{"formula": "Mo2W3Si10", "sg": "C2/m, #12", "xc": "PET-OMAD-S (machine-learned potential)", "Voigt–Reuss–Hill shear modulus [GPa]": 164.2, "E_Hill [GPa]": 390.5, "polycrystalline Poisson's ratio ν (Hill average)": 0.189}
{"formula": "LuF3 (lutetium(III) fluoride)", "sg": "P-3c1, #165", "case": "(0001) slab, 3.4 Å slab", "xc": "DFT-PBE", "VBM depth below vacuum [eV]": 8.49}
{"formula": "Ni2Fe3Mn", "sg": "P4/mmm, #123", "xc": "PET-OMat-S (machine-learned potential)", "enthalpy of formation [eV atom⁻¹]": -0.01}
{"formula": "WHfTi2O8", "sg": "P2", "xc": "MACE-MPA-0 (machine-learned potential)", "Voigt–Reuss–Hill shear modulus [GPa]": 41.96, "E_Hill [GPa]": 115.2, "maximum phonon frequency at Γ (simulation cell) [cm⁻¹]": 684.9, "E_mix (ref. WTi3O8 and WHf3O8, both C222) [meV/atom]": -0.730, "polycrystalline Poisson's ratio ν (Hill average)": 0.373, "longitudinal wave speed cL in a polycrystal [km s⁻¹]": 5.740}
{"formula": "Ge3N4", "sg": "I-43d", "case": "neutral Ge vacancy, 28-atom cell", "xc": "DFT-PBE", "remark": "doubtful", "largest local spin magnetic moment μ_spin [μB]": 0.257}
{"formula": "CrB-type nickel monoboride(001) surface", "case": "4.5 Å slab", "xc": "DFT-PBEsol", "WF [eV]": 5.37}
{"formula": "anti-CdI2-type disilver oxide(11-20) surface", "case": "6.2 Å slab", "xc": "DFT-PBEsol", "WF [eV]": 4.99}
{"formula": "ZrHfBa2O6", "sg": "P4/mmm, #123", "xc": "DFT-PBEsol", "mean high-frequency relative permittivity": 4.839}
{"formula": "3R-calcium disilicide(10-11) surface", "case": "12.9 Å slab", "xc": "DFT-PBEsol", "mean nearest-neighbour distance [Å]": 2.580, "distance between the top and bottom atomic planes of the slab [Å]": 10.56, "smallest interatomic separation [Å]": 2.352}
{"formula": "ErCsSe4", "sg": "P4/nbm, #125", "xc": "MACE-MPA-0 (machine-learned potential)", "remark": "not the ground state", "wavenumber of the lowest-lying optical phonon at the Brillouin zone centre (negative if imaginary) [cm⁻¹]": 39.93}
{"formula": "Si (elemental silicon)", "sg": "C2/m, #12", "case": "(001) slab, 17.4-Å-thick slab passivated with hydrogen", "xc": "DFT-HSE06", "VBM depth below vacuum [eV]": 5.21}
{"formula": "Al4CoLa", "sg": "Pmma, #51", "xc": "DFT-PBEsol", "density of states N(E) averaged over approximately EF ± 0.4 eV [states/eV per atom]": 0.300}
{"formula": "Zn2MgO3", "sg": "Cm, #8", "case": "neutral Mg-site vacancy (V_Mg) (site 1 of 2), 36-site supercell, all Δμ = 0 relative to the elemental phases", "xc": "DFT-PBEsol", "defect formation enthalpy ΔHf [eV]": 8.29}
{"formula": "Bi2Te2Se", "sg": "R3m, #160", "case": "freestanding sheet, 2-layer", "xc": "HSE06@PBE", "calculated Eg (direct) [eV]": 0.926, "experiment": "bulk Bi2Te2Se (kawazulite, rhombohedral tetradymite-type, R-3m): band gap = 0.3 eV (single crystal, 295 K, infrared reflectance with Kramers-Kronig analysis)"}
{"formula": "SnSi3C2Ge2", "sg": "Pm, #6", "case": "P atom occupying a C lattice site (P_C) (next to 3 Si and 1 Sn), dopant: P, 25%", "xc": "DFT-PBE", "density of states N(E) averaged over approximately EF ± 0.4 eV [states/eV per atom]": 0.143}
{"formula": "CrTiN2(110) surface", "sg": "P4/mmm, #123", "case": "8.4 Å slab", "xc": "DFT-PBE", "density of states N(E) averaged over approximately EF ± 0.2 eV [states/eV per atom]": 0.370, "spin polarization P close to the Fermi level [%]": 18.91, "largest local spin magnetic moment μ_spin [μB]": 2.322}
{"formula": "Ni2B", "sg": "I4/mcm", "case": "(100) surface, 5.0 Å film", "xc": "MACE-MPA-0 (machine-learned potential)", "surface energy σ [J/m²]": 3.06}
{"formula": "Cu3Co4", "sg": "P3m1, #156", "case": "Ni atom occupying a Cu lattice site (Ni_Cu) (site 5 of 6), dopant: Ni, 16.7%", "xc": "optB86b-vdW", "density of states N(E) averaged over approximately EF ± 0.4 eV [states/eV per atom]": 0.886, "spin polarization P close to the Fermi level [%]": -51.68, "net spin magnetic moment per cell [μB]": 12.75, "largest local spin magnetic moment μ_spin [μB]": 1.589}
{"formula": "hcp nickel(0001) surface", "case": "12.1 Å slab", "xc": "DFT (LDA)", "density of states N(E) averaged over approximately EF ± 0.2 eV [states/eV per atom]": 1.977, "spin polarization P close to the Fermi level [%]": -81.80, "largest local spin magnetic moment μ_spin [μB]": 0.642}
{"formula": "In3As2Sb", "sg": "I-4m2, #119", "case": "Sn atom occupying a Sb lattice site (Sn_Sb), substitution level 1/5", "xc": "DFT-PBE", "calculated E_LUMO − E_HOMO [eV]": 0.000}
{"formula": "Cu (copper)", "sg": "Fm-3m, #225", "case": "neutral N interstitial (N_i), 27 atoms per supercell", "xc": "DFT-PBE", "density of states N(E) averaged over approximately EF ± 0.4 eV [states/eV per atom]": 0.297}
{"formula": "HfGeO4 (hafnium germanate)", "sg": "Cmmm, #65", "case": "(100) slab, 9.8 Å slab", "xc": "WC", "remark": "doubtful: it includes the strain energy of another functional's geometry", "surface energy σ [J/m²]": 1.04}
{"formula": "TaSi2 (tantalum disilicide)", "sg": "P3212, #153", "case": "neutral N interstitial (N_i), 27 atoms per supercell", "xc": "DFT-PBE", "density of states N(E) averaged over approximately EF ± 0.4 eV [states/eV per atom]": 0.278}
{"formula": "MnZnS2", "sg": "P3m1", "case": "(11-20) surface, 5.8 Å film", "xc": "DFT-r2SCAN", "remark": "not the ground state", "net magnetic moment μ [μ_B/atom]": 1.25}
{"formula": "Si8GeC5Sn2", "sg": "Cm", "xc": "DFT-PBE", "density of states N(E) averaged over approximately EF ± 0.4 eV [states/eV per atom]": 0.116, "E_mix (ref. Si4Ge3Sn and Si4C3Sn, both P3m1) [meV/atom]": 48.18}
{"formula": "ZnMg3Se4(11-20) surface", "sg": "R-3m, #166", "case": "3.8 Å slab", "xc": "DFT-PBEsol", "calculated Eg (direct) [eV]": 2.885}
{"formula": "KAgTe", "sg": "P4/nmm", "case": "(100) surface, 9.4 Å film", "xc": "PBE+D3(BJ)", "electron affinity [eV]": 2.47}
{"formula": "CrWMoO9", "sg": "P2/m", "xc": "DFT-PBEsol", "cell volume per atom [A^3/atom]": 14.2}
{"formula": "Mn3S2Se", "sg": "Immm, #71", "xc": "DFT (LDA)", "spin polarization P close to the Fermi level [%]": -30.48, "largest local spin magnetic moment μ_spin [μB]": 3.312}
{"formula": "MgZnO2", "sg": "Cmmm", "case": "neutral O vacancy (site 1 of 2), 32-atom cell", "xc": "HSE06@PBE", "calculated largest gap near EF [eV]": 2.752, "calculated E_LUMO − E_HOMO [eV]": 2.752, "experiment": "Mg0.5Zn0.5O (alloy): band gap = 4.5 eV (film, metastable solid solution)"}
{"formula": "WZ indium monophosphide(11-20) surface", "case": "8.4 Å slab", "xc": "DFT-r2SCAN", "surface energy σ [J/m²]": 0.64, "experiment": "InP (F-43m): surface energy = 0.86 J/m² ((110) face, fracture surface energy)"}
{"formula": "Al3In2P2As3(11-20) surface", "sg": "R3m, #160", "case": "4.1 Å slab", "xc": "DFT-PBE", "electron affinity [eV]": 3.65}